formula; space group; system; measured; theory; remark; calculated electronic band gap [eV]
Cs2Ca6Au2PbSb3; I4mm; -; -; r²SCAN+rVV10; -; 0.00
NaAlO2; Pna21; -; -; HSE06 hybrid DFT; -; 5.68
ThLi2I6; P-31m; -; -; HSE06 hybrid DFT; -; 3.75
B2TeF6; P21; -; -; r²SCAN+rVV10; -; 1.87
AlMgSbTe; Pca21; -; -; HSE06 hybrid DFT; -; 2.44
NaGeB3O7; Pna21; -; -; HSE06 hybrid DFT; -; 6.54
AlGaIn2As4; I-4; -; -; HSE06 hybrid DFT; -; 1.17
FeSi-type ruthenium monosilicide; P213; -; band gap = 0.31 eV (activated resistivity); r2SCAN meta-GGA; -; 0.29
scheelite-type NH4IO4; -; -; -; HSE06+D3; -; 4.71
GaIr3Sc2; Cmmm; -; -; r2SCAN meta-GGA; -; 0.00
Hg6Ag11KGe6S24; P1; no spin; -; r²SCANh; -; 1.67
ZnTlCsB2O5; P-1; -; -; HSE06 hybrid DFT; -; 4.73
Al4SiC4; P63mc; -; band gap = 2.5 eV (hexagonal wurtzite-type Al4SiC4, phase modulated spectroscopic ellipsometry); evGW0; -; 2.28
HfHgCuNaO4; P-1; -; -; HSE06 hybrid DFT; -; 2.49
GaIn5TlO9F3; P1; -; -; an optimally tuned hybrid with spin-orbit coupling; -; 2.93
Ag4O2N2S; Pna21; -; -; r²SCANh; -; 1.75
CdLi6Ge3Te2S8; C2; -; -; HSE06 hybrid DFT; -; 3.07
RbFrS; P63/mmc; -; -; rev-vdW-DF2; -; 1.96
beta-aluminum titanate; Cmcm; -; -; HSE06 hybrid DFT; -; 4.84
Zr12Sn2RuO32P; I-42m; -; -; r2SCAN meta-GGA; -; 1.16
Nb4S; P4/nmm; -; -; HSE06 hybrid DFT; -; 0.00
Pt4Y3Ba; Pmmn; -; -; DFT (PBEsol); -; 0.00
MgY2Te4; R-3m; -; -; G0W0 with spin-orbit coupling; -; 2.06
gadolinium oxide; R-3m; -; Gd2O3 (Ia-3): band gap = 5.6 eV; HSE06 hybrid DFT; -; 5.11
Be3Ga2Si6O18; C2; -; -; HSE06 hybrid DFT; -; 6.63
Ru2NbY; Fm-3m; -; -; r2SCAN meta-GGA; -; 0.00
spinel Rh2CuS4; Fd-3m; -; band gap = 0 eV (a metal, no gap); HSE06 hybrid DFT; -; 0.00
Zn2GeSiP4; I-4; -; -; r2SCAN meta-GGA; -; 1.39
Al7Ru5Y; Imm2; -; -; DFT (PBEsol); -; 0.00
AlInO2; Pna21; -; -; HSE06 hybrid DFT; -; 1.69
TbKCl4; P4/nbm; -; -; HSE06 hybrid DFT; 4f levels left out; 4.79
D019 trititanium aluminide; -; -; band gap = 0 eV (metallic, no gap); r2SCAN meta-GGA; -; 0.00